DFT results

When 10H-SiC [P3m1] (+1% uniaxial strain along [0001], other dimensions held) is calculated with LDA, the E(ε) − E(0) is 1.745 meV atom⁻¹ and the axial stress under uniaxial loading (tensile positive) is 5.497 GPa.

Measurements on CrB2 (P6/mmm) find a formation enthalpy of -30 kcal/mol, or -0.434 eV/atom (298 K). We ran RPA@r2SCAN on CrB2 [P63/mmc] and found that its formation enthalpy is -0.38 eV/atom.

When GaSc2AlN4 [Cm] is calculated with PBEsol, the hole conductivity effective mass (directional harmonic mean) is 0.436 m_0, the G_VRH is 138.7 GPa, the Young's modulus (Voigt–Reuss–Hill average) is 342.8 GPa, the ω_max(Γ) of the simulation cell is 685.2 cm⁻¹, the mixing energy relative to GaAl3N4 and GaSc3N4 in the C2/m structure is 50.82 meV atom⁻¹ and the Voigt-Reuss-Hill Poisson ratio ν_VRH is 0.236.

We ran TM on ScTi5 [P-62m] (on the lattice of ScZr5) and found that its near-Fermi-level density of states (DOS, window half-width ≈ 0.2 eV) is 1.515 states/eV per atom.

We ran PBEsol on MgTiAuAg [F-43m] (remark: without LO-TO splitting) and found that its highest optical phonon frequency at Γ is 264 cm⁻¹.

When Zr2Sn [Cmmm] is calculated with r2SCAN+rVV10, the near-Fermi-level density of states (DOS, window half-width ≈ 0.2 eV) is 0.686 states/eV per atom.

We ran HSEsol on Cu2AlBSe4 [I-4] (-1.5% uniaxial strain along [001]) (remark: without LO-TO splitting) and found that its highest optical phonon frequency at Γ is 585 cm⁻¹.

When Ta2Nb2CN [P3m1] is calculated with optB86b-vdW, the volume is 13.8 A^3/atom.

When chalcopyrite lithium indium sulfide is calculated with r²SCAN, the effective mass of electrons is 0.32 m_0.

When ScAgTe2 [P-3m1] is calculated with LDA, the volume is 24.1 A^3/atom.

When OsSi2 (osmium disilicide) [Fm-3m] (on the lattice of FeSi2) is calculated with LDA, the near-Fermi-level density of states (DOS, window half-width ≈ 0.2 eV) is 0.527 states/eV per atom and the Fermi velocity averaged over the Fermi surface is 7.515 10⁵ m/s.

We ran MACE-MPA-0 (machine-learned potential) on In3GaAl2As6 [P3m1] and found that its lowest zone-center optical phonon frequency (negative if imaginary) is 28.76 cm⁻¹.

When Mg2Cu3Sb [R-3m] is calculated with r²SCAN, the lowest zone-center optical phonon frequency (negative if imaginary) is 60.45 cm⁻¹.

We ran LDA on GaAlS2Se [Cm] (+2.4% uniaxial strain along [010], other dimensions held) and found that its E(ε) − E(0) is 3.699 meV atom⁻¹ and its axial stress under uniaxial loading (tensile positive) is 2.437 GPa.

When Be2Cd3STe4 [Imm2] is calculated with PBEsol+D3(BJ), the calculated energy gap is 0.87 eV.

When GaBAs2 [P3m1] (+1.2% biaxial strain in the (0001) plane) is calculated with r²SCAN, the lattice parameter a is 3.720 Å, the c-axis lattice parameter is 6.163 Å, the volumetric mass density is 5.178 g/cm3, the mean NN distance is 2.196 Å, the minimum first-shell coordination distance d_min of B is 2.089 Å and the longest B bond length in the first coordination shell is 2.246 Å.

We ran PBEsol on In5AlAs6 [P3m1] and found that its volume is 27.3 A^3/atom.

Measurements on Ba3SnO (Pm-3m) find a volume of 32.34 Å³/atom (diffraction). We ran HISS+SOC on Ba3SnO [Imma] and found that its volume is 32.4 A^3/atom.

We ran PET-OMat-S (machine-learned potential) on ScNb2Zn [P4/mmm] and found that its volume is 18.2 A^3/atom.

When Sc2Zr2Cd [I4/mmm] is calculated with rev-vdW-DF2, the near-Fermi-level density of states (DOS, window half-width ≈ 0.2 eV) is 0.991 states/eV per atom.

We ran PET-OMat-S (machine-learned potential) on CaAgRhH6 [F-43m] (-0.75% uniaxial strain along [001]) and found that its E(ε) − E(0) is 0.118 meV atom⁻¹ and its axial stress under uniaxial loading (tensile positive) is -0.495 GPa.

When Mg4NbPN6 [Cm] is calculated with rVV10 (remark: doubtful: it includes the strain energy of another functional's geometry), the formation enthalpy is -1.04 eV/atom.

When Zr3Sc2Zn [P4/mmm] is calculated with r²SCAN (remark: without LO-TO splitting), the highest optical phonon frequency at Γ is 182 cm⁻¹.

We ran PET-OMat-S (machine-learned potential) on Sn2Ge3SiN8 [R3m] (-0.75% uniaxial strain along [0001]) and found that its E(ε) − E(0) is 0.770 meV atom⁻¹ and its axial stress under uniaxial loading (tensile positive) is -2.951 GPa.